DFT results

With r2SCAN, we obtain for GaSi5 (P-6m2, no. 187) a mass per unit volume of 2.85 g/cc, a decomposition energy (negative if stable) of 274 meV per atom, a cohesive energy of the solid of 4.09 eV per atom and a density of states at the Fermi level of 0.37 per eV per atom.
Calculations on LiPt2ScO6 (Cmmm, no. 65) with r2SCAN yield an E_f of -1.64 eV per atom.
With r2SCAN, we obtain for FeSbAs (Pmn21) a spin polarisation of the current along its most favourable direction of 9 %, a maximal altermagnetic spin-splitting energy of 0.39 eV, a mean altermagnetic band splitting of 0.064 eV and an energy by which the lowest altermagnetic ordering is favored over its best non-AM competitor of 6.1 meV per magnetic atom.
With r2SCAN+rVV10, we obtain for SbAsSe4 (P21/c) a mass per unit volume of 5.36 g/cc, a decomposition energy (negative if stable) of 11 meV per atom and a cohesive energy of the solid of 2.94 eV per atom.
Calculations on FeZrF7 (P4/mbm) with r2SCAN+U+rVV10 yield an E_f of -3.33 eV per atom.
Calculations on CaNb6Ga (P4/nmm) with r2SCAN yield a mean atomic volume of 19.6 Å³/atom.
Calculations on GaBN2 (P21) with r2SCAN yield a theoretical minimum direct band gap of 1.69 eV.
Calculations on GaNbWS5 (P3, no. 143) with r2SCAN+rVV10 (remark: the magnetic order is undecided) yield a maximum local moment m_max of 0.13 Bohr magnetons, a magnetic polarization J of 0.00 T, an absolute DOS spin polarization at E_F of 2 % and a ferromagnetic stabilization energy relative to the lowest competing magnetic order of 0.0 meV per magnetic atom.
With r2SCAN+U, we obtain for CdFe4V2O12 (R3m) an energy lowering from the most stable collinear to a spiral spin structure of 13.1 meV per magnetic atom, a spin rotation per unit length along the spiral propagation direction of 362 ° per nm, a spin-spiral wavelength λ of 10 Å and a spin-spiral turn angle between the closest neighbors that turn, measured from collinear alignment of 62 degrees.
Calculations on V4CrRh (P-3m1, no. 164) with r2SCAN yield a mass per unit volume of 7.53 g/cc, a decomposition energy (negative if stable) of 34 meV per atom, a cohesive energy of the solid of 4.82 eV per atom and a density of states at the Fermi level of 0.53 per eV per atom.
Calculations on the (311) facet of Mn3Be3C (Fd-3m, no. 227) with r2SCAN yield a surface energy γ of 2.43 J/m².
With r2SCAN+rVV10, we obtain for Ga3SbAs2 (I-4m2, no. 119) an E_f of -0.33 eV per atom.
Calculations on CoSc2VN4 (P-1) with r2SCAN yield a mass per unit volume of 5.18 g/cc, a decomposition energy (negative if stable) of 116 meV per atom and a cohesive energy of the solid of 5.89 eV per atom.
With r2SCAN+rVV10, we obtain for Y2O2Se (I4/mmm) a magnetic moment of 0.00 μB/atom.
Calculations on Na4CrOsW2O12 (P-1, no. 2) with r2SCAN+U yield an E_f of -2.08 eV per atom.
Calculations on Au2SnO4 (I-4m2, no. 119) with r2SCAN+rVV10 yield a mean atomic volume of 16.6 Å³/atom.
Calculations on Cu3RuO4 (P2/m, no. 10) with r2SCAN yield a magnetic moment of 0.12 μB/atom.
Calculations on Ba3Mo2As4 (Cm, no. 8) with r2SCAN yield an E_f of -0.94 eV per atom.
Calculations on Ag2SiO3 (Cmc21, no. 36) with r2SCAN yield a high-frequency dielectric constant ε_∞ (r2SCAN) of 4.28.
Calculations on Fe2CuGe (P4/mmm, no. 123) with r2SCAN yield an E_f of -0.01 eV per atom.
With HSE06, we obtain for LiNdCu2O4 (P42/mmc, no. 131) (remark: 4f levels left out) a theoretical minimum direct band gap of 3.07 eV.
With r2SCAN, we obtain for Zn3Mo2N4 (P-3m1) an E_f of -0.36 eV per atom.
With r2SCAN, we obtain for CoPdCu3Zn3 (R3m, no. 160) a B_0 of 146 GPa.
With r2SCAN, we obtain for Cu5Ti5Ta4VO25 (P21, no. 4) an E_f of -2.60 eV per atom.
With r2SCAN, we obtain for CsClO4 (P4/nbm, no. 125) a mean atomic volume of 19.6 Å³/atom. As measured, CsClO4 (F-43m) has a volume of 21.01 Å³/atom (diffraction).
Calculations on NiPt (Pm-3m, no. 221) with PBEsol yield an E_f of 0.00 eV per atom. In experiments on NiPt (P4/mmm), the formation enthalpy is -19 kJ/mol (298 K, calorimetry).
Calculations on LiPaUO6 (C2/c, no. 15) with DD-r2SCANH with spin-orbit coupling yield a theoretical band gap of 3.83 eV.
With r2SCAN, we obtain for rutile-type ZrO2 a relative energy of the fluorite structure of -6 meV per atom.
With r2SCAN, we obtain for ZnRh2O5 (P-1) a mean atomic volume of 11.5 Å³/atom.
Calculations on the (001) facet of HgMn4Te4 (P4/nmm, no. 129) with r2SCAN+rVV10 yield an ionization potential (IP) of 4.73 eV.
With r2SCAN+U, we obtain for MgVO2 (I41/amd, no. 141) a theoretical minimum direct band gap of 2.97 eV.
Calculations on Pd2SeS (P-4, no. 81) with r2SCAN+rVV10 yield an E_f of -0.41 eV per atom.